12R-Ba4CeMn3O12: theory against experiment

### Volume
| source | value | notes |
|---|---|---|
| r2SCAN+U | 14.04 Å³/atom | calculated |
| r2SCAN | 13.97 Å³/atom | calculated |
| PBE | 14.22 Å³/atom | calculated |
| lab | 13.88 Å³/atom | diffraction |